Simulation summary

ZnGa2AsPO7 in R3
functional: HSE06
volume: 13.6 Å³/atom

thallium manganese trifluoride in Pm-3m, #221, -2% uniaxial strain along [001]
functional: MACE-MPA-0 (machine-learned potential)
volume: 16.1 Å³/atom

CaF2 in Fm-3m, +1.5% biaxial strain in the (110) plane
functional: GGA-PBEsol
volume: 13.5 Å³/atom
experiment: unstrained CaF2 (Fm-3m): volume 13.59 Å³/atom (298 K, diffraction)

Pd8AuGe2 in C2/m, #12, +3% biaxial strain in the (001) plane
functional: MACE-MPA-0 (machine-learned potential)
volume: 16.2 Å³/atom

ordered Hf0.5Ti0.5Ir3 in Fm-3m, #225
functional: SevenNet-0 (machine-learned potential)
volume: 15.1 Å³/atom

Rb2AgYF6 in Fm-3m, #225
functional: r²SCAN
volume: 18.8 Å³/atom

AlSCl in R3m, #160, +1.6% uniaxial strain along [11-20]
functional: PET-OMAD-S+D3(BJ) (machine-learned potential)
volume: 22.1 Å³/atom

Ba2CaNbSe6 in C2/m, #12
functional: GGA-PBEsol
volume: 27.9 Å³/atom

MnCo2Ni in P4/mmm, #123
functional: r²SCAN
remark: doubtful: it relaxed to a cell whose proportions differ from the given one's by over 8%
volume: 11.5 Å³/atom

Cs3InF4 in R3m, #160
functional: r²SCAN
volume: 26.5 Å³/atom

Zr3Pt2NiGe3 in P3m1, #156
functional: r²SCAN
volume: 18.7 Å³/atom

Ca2CrO4 in I4/mmm, #139
functional: r²SCAN
volume: 11.7 Å³/atom

Ba2Zn2Sn in C2/c, #15
functional: GGA-PBEsol
volume: 29.1 Å³/atom

MgSn5O6 in P4mm, #99
functional: MACE-MPA-0+D3(BJ) (machine-learned potential)
volume: 17.9 Å³/atom

yttrium platinum borocarbide in I4/mmm, #139, +2% uniaxial strain along [001]
functional: GGA-PBEsol
volume: 12.8 Å³/atom

KHgBr3 in Pm-3m, #221
functional: r²SCAN
volume: 34.2 Å³/atom